| Crystal | Space group | System | Theory | Result | experiment |
|---|---|---|---|---|---|
| trigonal MnCrTe2 | #164 | - | PBE | ΔEf 0.0 eV/atom | - |
| rhombohedral Ba2Pt9Ag2Hg6 | #166 | spin-unpolarized | r2SCAN | G 39 GPa; tensile modulus 105 GPa | - |
| rhombohedral (SF3)(BF4) | #160 | - | PBE+D3 | net spin moment 0.0 μB/atom | - |
| Ti2Rh | I4/mcm | - | PBE | net spin moment 0.0 μB/atom | - |
| tetragonal Ti4ReAl3 | #139 | (001) slab | r2SCAN | surface energy σ 1.8 J/m2 | - |
| orthorhombic K2PtS2 | #71 | - | r2SCAN | cell volume per atom 24 Å3/atom | volume 23.82 Å³/atom (diffraction) |
| orthorhombic NbNI | #59 | - | r2SCAN+D3 | ΔEf -0.9 eV/atom | - |
| triclinic BePdF6 | #2 | - | r2SCAN | net spin moment 0.0 μB/atom | - |
| trigonal ZrMo2O8 | #164 | - | r2SCAN+U | ΔEf -2.4 eV/atom | - |
| LuScO3 | R-3 | - | PBE | mass density 6.91 g/cc; cohesive energy 7.02 eV/atom | - |
| cubic TiFe3 | #221 | - | r2SCAN | net spin moment 1.5 μB/atom | - |
| triclinic Fe(OH)Cl2·H2O | #1 | - | r2SCAN+rVV10 | maximum on-site magnetic moment 3.73 μ_B; saturation magnetisation μ_0M_s 0.00 T; energy of the lowest non-ferromagnetic order relative to the ferromagnetic state -122.2 meV per magnetic atom | - |
| rhombohedral RbNi3Pt2Al4 | #166 | - | r2SCAN | G 24 GPa; tensile modulus 64 GPa | - |
| orthorhombic Pb(OH)4 | #43 | compare: mixture | PBEsol | PBEsol equilibrium volume 8.49 Å3/atom; formation energy calculated with the PBEsol functional -0.990 eV/atom | - |
| rhombohedral La4As3 | #166 | - | PBE | cell volume per atom 32 Å3/atom | - |
| URu3Si2 | P6/mmm | - | PBE | net spin moment 0.2 μB/atom | - |